Simulation summary

compound, space group, system, measured, method, remark, result
M'-LuTaO4, P2/c, +2.4% biaxial strain in the (100) plane, -, DFT-r2SCAN, without LO-TO splitting, top zone-centre optical mode 820 cm-1
SnTlCl3, "R-3, #148", -, -, rVV10, -, electron effective mass 1.00 m0
AlCuNiZr, "F-43m, #216", -, -, DFT-r2SCAN, -, average volume per atom 14.5 Å^3/atom
MgCN2, "P63/mmc, #194", -, MgCN2 (R-3m): formation enthalpy = -60.3 kcal/mol (298 K), DFT-r2SCAN, -, E_form -0.78 eV atom⁻¹
Al4N3P, "Pm, #6", -, -, DFT-HSE06, -, calculated band-gap energy 1.51 eV
Nb3ZrC4, "Pm-3m, #221", -, -, DFT-PBEsol, -, E_form -0.71 eV atom⁻¹
ZnCd5Se3STe2, "Cm, #8", -, -, DFT-HSE06, -, average volume per atom 29.4 Å^3/atom
SnGeTe3, "P-31m, #162", -, -, r²SCAN+rVV10, -, unit cell dimension a 7.154 Å; unit-cell edge length c 7.166 Å; crystal density 6.003 g/cm³; average nearest-neighbour interatomic distance 2.652 Å; average bond length from Sn to its 6 closest atoms 3.085 Å
ZnLiPO4, "I-4, #82", under uniaxial strain of -1% in the [100] direction, -, MACE-MPA-0 (machine-learned potential), -, strain energy per atom 0.230 meV atom⁻¹; uniaxial normal stress (compression negative) -0.580 GPa
Al3In4As2Sb5, "R3m, #160", -, -, DFT-r2SCAN, -, lowest optical phonon frequency at Γ (imaginary shown as negative) 24.20 cm-1
Pt2CoIn, P4/mmm, -, -, DFT-PBEsol, -, DOS near EF (about ±0.2 eV) 1.096 states/eV per atom; mean Fermi velocity ⟨vF⟩ 2.292 10⁵ m/s; spin polarisation of the electronic states near the Fermi level -75.50 %; VRH shear modulus G 75.02 GPa; polycrystalline Young's modulus (Hill) 200.7 GPa; elastic modulus C11 259.2 GPa
Ag3PS4, P-43m, +1% biaxial strain in the (111) plane, unstrained Ag3PS4 (Pmn21): volume = 21.32 Å³/atom (diffraction), SOGGA11, -, average volume per atom 24.8 Å^3/atom
SnNaS2, "R-3m, #166", -, -, DFT-PBEsol, -, average volume per atom 21.7 Å^3/atom
Ir4CuAl3, P4/mmm, -, -, DFT-PBEsol, -, DOS near EF (about ±0.2 eV) 0.370 states/eV per atom; VRH shear modulus G 123.9 GPa; polycrystalline Young's modulus (Hill) 319.1 GPa; elastic modulus C11 380.8 GPa; elastic modulus C12 186.0 GPa; elastic modulus C13 183.8 GPa
BiCuLa2S5, "Ima2, #46", -, -, PET-OMat-S (machine-learned potential), -, lowest optical phonon frequency at Γ (imaginary shown as negative) -42.17 cm-1
Pb2In7, "P-31m, #162", -, -, PET-OMAD-S (machine-learned potential), -, bulk modulus K 42 GPa
InTlSr2Br2Cl4, "P1, #1", -, -, DFT-PBEsol, -, polycrystalline shear wave velocity 1.199 km/s; θD from elastic constants 123.9 K
InRu2Hf, "Immm, #71", -, -, r²SCAN+SOC, -, DOS near EF (about ±0.4 eV) 0.913 states/eV per atom
Zn4SSe2Te, "Amm2, #38", -, -, Stillinger-Weber (force field), -, θD from elastic constants 300.7 K
CaAlNi4, F-43m, -, -, DFT (LDA), -, DOS near EF (about ±0.2 eV) 0.740 states/eV per atom
Sn2CuBa, "R-3m, #166", -, -, DFT-PBEsol, -, average volume per atom 27.0 Å^3/atom
NaCdPO4, I-4, "+3% biaxial strain in the (100) plane, other dimensions held", -, DFT-r2SCAN, -, strain energy per atom 9.634 meV atom⁻¹; half-trace of the in-plane stress tensor (compression negative) 3.131 GPa
Ag2Al2S3Te, C2, -, -, r²SCAN0, -, average volume per atom 23.3 Å^3/atom
TeO3, "Pnna, #52", -, TeO3 (R-3c): volume = 11.27 Å³/atom (diffraction), MACE-MPA-0 (machine-learned potential), -, average volume per atom 13.7 Å^3/atom